Calculated properties

At the HSE level, monoclinic HfSnF<sub>8</sub> (P2) shows a theoretical E<sub>gap</sub> of 6.24 eV.
According to LAK, PbSb2O6-type CaSb2O6 (P-31m) has a V/N of 13.5 A^3/atom. In the lab, it shows a volume of 13.27 Å³/atom (294 K, diffraction).